We ran r2SCAN+D3(BJ) on VPtSSe<sub>3</sub> [P3m1, No. 156] and found that its computed band gap is 0.0 eV.

We ran PBE on NaS [Fm-3m, No. 225] (at p = 6 GPa) and found that its volume is 20 Å³ per atom. When NaS (R-3m) at ambient pressure is measured, the volume is 26.23 Å³/atom (diffraction).

When CaAl<sub>2</sub>Ge<sub>2</sub> [P-3m1, No. 164] is calculated with PBEsol, the volume is 21 Å³ per atom. When CaAl2Ge2 (P-3m1) is measured, the volume is 21.68 Å³/atom (293 K, diffraction).

We ran PBEsol on Co<sub>2</sub>GaAl [P4/mmm, No. 123] (uniaxial strain ε = +2% along [110]) and found that its volume is 11 Å³ per atom.

When LaLuAl<sub>2</sub>O<sub>6</sub> [I-42m, No. 121] (under biaxial strain of +2.4% in the (100) plane) is calculated with PBEsol, the lattice constant c is 7.697 Å, the density is 7.227 g/cm³, the mean distance to the nearest neighbour is 2.005 Å, the shortest distance from O to its first shell of neighbours is 1.898 Å, the longest distance from O to its first shell of neighbours is 1.928 Å and the strain normal to the (100) plane is -1.568 %.

We ran PBE on BaCu<sub>2</sub>As<sub>2</sub> [C2/m, No. 12] and found that its computed band gap is 0.0 eV.

When RbBSe<sub>3</sub> [P2<sub>1</sub>/c, No. 14] (under biaxial strain of -0.8% in the (100) plane) is calculated with PBE0@PBE, the computed band gap is 3.2 eV.

We ran PBE on TaTiC<sub>2</sub> [P4/mmm, No. 123] (uniaxial strain ε = +2.4% along [100]) and found that its volume is 11 Å³ per atom.

When Fe<sub>3</sub>CoB<sub>4</sub> [C222<sub>1</sub>, No. 20] is calculated with r2SCAN+rVV10, the net magnetic moment is 0.6 μB per atom.

We ran MACE-MPA-0 (machine-learned potential) on Mg4S3Te [P3m1] and found that its shear modulus (Hill average) is 15.28 GPa, its Young's modulus (Hill average) is 41.35 GPa, its elastic constant C11 is 67.44 GPa, its elastic constant C12 is 36.50 GPa, its elastic constant C13 is 33.30 GPa and its elastic constant C33 is 81.25 GPa.

When BaSrHfTiO<sub>6</sub> [P4/nmm, No. 129] ((001) in-plane biaxial strain of -2.25%, no out-of-plane cell relaxation) is calculated with PBEsol (remark: doubtful), the mean electron effective mass is 0.61 electron masses.

We ran r2SCAN+D3(BJ) on WZrS<sub>3</sub>Se [P3m1, No. 156] (under biaxial strain of -2.4% in the (0001) plane) and found that its volume is 20 Å³ per atom.

When AlN is calculated with PBEsol, the lowest optical phonon at the zone centre (negative if imaginary) is 235.5 cm⁻¹ and the mean electronic relative permittivity is 4.564. When AlN (P63mc) is measured, the electronic permittivity is 4.6.

When Al<sub>3</sub>P<sub>2</sub>As [P3m1, No. 156] (uniaxial strain ε = +1% along [0001]) is calculated with GFN1-xTB (tight binding), the volume is 22 Å³ per atom.

When HgS [P6<sub>3</sub>mc, No. 186] is calculated with PBE, the volume is 27 Å³ per atom. Experimentally, HgS (F-43m) has a volume of 25.05 Å³/atom (diffraction).

We ran optB86b-vdW on W<sub>2</sub>C [P-31m, No. 162] (under biaxial strain of -0.75% in the (0001) plane) and found that its volume is 12 Å³ per atom.